## AgF6FeK in C2, (100) surface plane, slab thickness = 5.9 Å
DFT-HSE06 results
maximum local spin moment: 4.102 Bohr magnetons

## Cr2O6Re in P42/mnm, (100) surface plane, slab thickness = 4.5 Å
DFT-HSE06 results
maximum local spin moment: 2.498 Bohr magnetons

## Ca3Co2O6 in R-3c
AK13 results
maximum local spin moment: 2.853 Bohr magnetons
expt.: ordered moment = 5.25 μB (trigonal, single crystal, for Co, magnetometry)

## RbEuS2 in R-3m, (11-20) surface, 4.1 Å film
TM results
maximum local spin moment: 6.151 Bohr magnetons

## LaO8Si2Ta in I-4, neutral native Si interstitial, 24-site supercell
vdW-DF-C09 results
remark: doubtful: a missing or small moment may come from starting with too little spin, or none
maximum local spin moment: 0.001 Bohr magnetons

## CrH5Rb2 in P4/mmm
PBEsol+SOC results
remark: not the ground state
maximum local spin moment: 2.879 Bohr magnetons
max. abs. orbital moment on a single atom: 0.016 Bohr magnetons

## LiH2SeI in Pmma, Sb substituting for Se, 1 in 8
DD-r²SCANH results
remark: doubtful: the result may have an error that comes from the set-up or the analysis
maximum local spin moment: 0.073 Bohr magnetons

## Ti3Si5C8 in P3m1, P substituting for Si (site 1 of 5), 5% P
DFT-r2SCAN results
remark: doubtful
maximum local spin moment: 0.052 Bohr magnetons